Simulation summary

crystal  symmetry  measured  functional  cell volume per atom [Å³/atom]
scandium indium fluoride (ScInF6)  #148  -  r2SCAN+U  15
intermetallic CeIrIn5  #123  -  r2SCAN  24
α-LiAlO2  -  LiAlO2 (P41212): volume = 10.52 Å³/atom (diffraction)  PBE  8
sodium tantalum nitride (NaTa3N5)  #63  volume = 11.69 Å³/atom (diffraction)  r2SCAN  12
sodium zinc cobalt oxide (Na2ZnCoO4)  #7  -  r2SCAN  13
gold gallium telluride (AuGa2Te4)  #87  -  r2SCAN  31
LuMgO(BO3)  #12  -  PBE  11
Li4SiO4  #215  -  HSE06  8
Pd13Te5  I4/m  -  r2SCAN  18
silver lutetium telluride (AgLuTe2)  #156  -  r2SCAN  31
uranium ruthenium silicide (URu2Si2)  #139  volume = 16.32 Å³/atom (diffraction)  PBE  16
Cs2GeO3  #36  Cs2GeO3 (P21/c): volume = 22.51 Å³/atom (diffraction)  PBE  24
LiMnTiBr6  P312  -  r2SCAN+U+rVV10  26
intermetallic Gd2Au  #62  -  r2SCAN  27
indium phosphide (InP3)  #166  volume = 19.79 Å³/atom (diffraction)  r2SCAN  20
BaPtSn3  I4mm  -  PBE  28